Computed values

Calculations on CoI2 in P-4m2 with r2SCAN+rVV10 yield an E_form of -0.25 eV atom⁻¹. Measurements on CoI2 (P-3m1) find a formation enthalpy of -88.7 kJ/mol, or -0.306 eV/atom (298 K).
Calculations on Rb2CaPbO4 in C2/m with r²SCAN yield a first-stage gravimetric O2 release capacity of 2.2 %.
Calculations on triclinic Ca(OH)2·5H2O in P1 with r2SCAN+D3 yield a total magnetic moment per atom of 0.00 μ_B/atom.
With r2SCAN+rVV10, we obtain for orthorhombic AlAsO3 in Pnma a volume per atom of 9.8 A^3/atom.
Calculations on RhAl in P213 with r²SCAN yield a volume per atom of 13.7 A^3/atom.
Calculations on cubic RbTlCl2 in Fm-3m with r2SCAN with spin-orbit coupling yield a r²SCAN spin-splitting energy ΔE at the VBM of 0.000 meV, a r2SCAN-calculated Rashba SOC parameter α of the VB edge of 0.00 eV Å, a spin splitting at the bottom of the conduction band with the r2SCAN meta-GGA of 0.000 meV, a Rashba coupling strength αR at the bottom of the conduction band in r2SCAN of 0.00 eV Å and a valence-band-edge valley splitting calculated with r²SCAN of 0.000 meV.
Calculations on Cs2AgMoF6 in Fm-3m with r2SCAN+U yield a maximum local moment m_max of 1.75 Bohr magnetons, a magnetisation μ0M of 0.19 T and an energy of the lowest non-ferromagnetic order relative to the ferromagnetic state of 0.0 meV per magnetic atom.
Calculations on RbLaS2 in R-3m with an optimally tuned hybrid (PBE-based, with a spin-orbit correction) yield a computed energy difference ΔEg between the smallest direct and fundamental band gaps using the optimally tuned (OT) hybrid of 0.27 eV.
With r2SCAN+U, we obtain for MnB4O7 in R-3 a maximum local moment m_max of 4.32 Bohr magnetons, a magnetisation μ0M of 0.00 T and an energy of the lowest non-ferromagnetic order relative to the ferromagnetic state of -1 meV per magnetic atom.
With spin-polarised G₀W₀@HSE06, we obtain for tetragonal Mg4Mn2GeO8 in I4/mmm (start: HSE06) an energy of the lowest unoccupied d state relative to the CBM (G0W0 on HSE06) of 2.52 eV.
Calculations on cubic IrSbTe in P2_13 with a Pourbaix diagram (r2SCAN+rVV10, with tabulated energies of ions and oxides) yield a worst-case fractional loss of atoms except O and H by dissolution or volatilisation at pH 7 for potentials from −0.7 to 0.7 V of 67 %, a volume ratio of oxygen-containing solid products to the parent phase at its least stable potential between −0.7 and 0.7 V at pH 7 of 0.0 and a maximum Pourbaix decomposition energy at pH 7 from −0.7 to 0.7 V of 0.46 eV atom⁻¹.
With r²SCAN, we obtain for hexagonal LuAlCO in P6_3mc an E_form of -1.88 eV atom⁻¹.
With r²SCAN, we obtain for trigonal Sr3MgNb2O9 in P-3c1 a −ΔE_rxn with Si(s) of 1.24 eV per Si atom and a first-step mass gain due to Si uptake of 16.8 %.
Calculations on triclinic Sc2Fe in P-1 with r²SCAN (remark: the magnetic order is undecided) yield a total magnetic moment per atom of 0.00 μ_B/atom.
With r²SCAN, we obtain for Pd3TlPbS2 in R-3m a density of 9.21 g cm⁻³, a cohesive energy (E_coh) of 3.76 eV atom⁻¹ and an electronic density of states at the Fermi level N(EF) of 0.63 per eV per atom.
Calculations on orthorhombic ZrVF6 in Imma with r2SCAN+U yield a density of 2.53 g cm⁻³ and a ΔE vs. competing phases of 95 meV per atom.